| Crystal | Symmetry | Case | Theory | Average volume per atom [Å3/atom] | experiment |
|---|---|---|---|---|---|
| Hf2Zr2CN3 | Cm | 4 + 4 superlattice | PET-OMat-S (machine-learned potential) | 12.1 | - |
| Pd | Fm-3m | - | PET-OMat-S (machine-learned potential) | 15.3 | volume 14.71 Å³/atom (diffraction) |
| rock-salt AlP | Fm-3m | - | LDA | 15.6 | - |
| NbYBe2SiGe | P3m1 | 1 + 1 superlattice | PET-OMAD-S (machine-learned potential) | 14.9 | - |
| CdMg2As2 | P-4m2 | - | PBE+D3 | 21.9 | - |
| GaAlNP | Pc | 2 + 2 superlattice | PBE | 15.7 | - |
| ordered Hf0.5Ti0.5Si | Pmc21 | 1 + 1 superlattice | CHGNet 0.3.0 (machine-learned potential) | 16.2 | - |
| ScLiSe2 | P-6m2 | - | PBEsol | 23.6 | - |
| fcc copper | - | - | PBE | 12.1 | volume 11.58 Å³/atom (diffraction) |
| InGaNAs | P3m1 | - | PBEsol | 18.6 | - |
| Au2PtPd | P-6m2 | 4 + 4 superlattice | LDA | 15.6 | - |
| MoCrW2N4 | P-6m2 | 2 + 2 superlattice | PBE | 9.8 | - |
| NiIr | P4/mmm | 1 + 1 superlattice | RPBE | 13.0 | - |
| SnPbSTe | P4/mmm | - | PBE | 31.1 | - |
| TiZrSi2N4O2 | P1 | 2 + 2 superlattice | PBEsol | 14.4 | - |
| ordered Cs0.5Rb0.5O | Pmmn | 1 + 1 superlattice | PBEsol | 23.5 | - |
| NbYBe2Si2 | P-3m1 | - | r²SCAN | 14.9 | - |
| sodium lanthanum titanate | P4/mmm | - | PBEsol | 11.6 | - |
| PdIr | P4/mmm | 1 + 1 superlattice | vdW-DF | 15.5 | - |
| titanium monosulfide | Cmcm | - | PBEsol | 14.3 | TiS (R-3m): volume 14.86 Å³/atom (diffraction) |
| diamond cubic silicon | Fd-3m | - | AM05 | 20.1 | volume 20.02 Å³/atom (298 K, diffraction) |
| GaAlIn2As2P2 | Pmm2 | 1 + 1 superlattice | SevenNet-0 (machine-learned potential) | 24.8 | - |
| SnGeSi6 | P3m1 | 1 + 1 superlattice | GFN1-xTB (tight binding) | 23.3 | - |
| GeSiAs2O | Cc | - | PBEsol | 20.4 | - |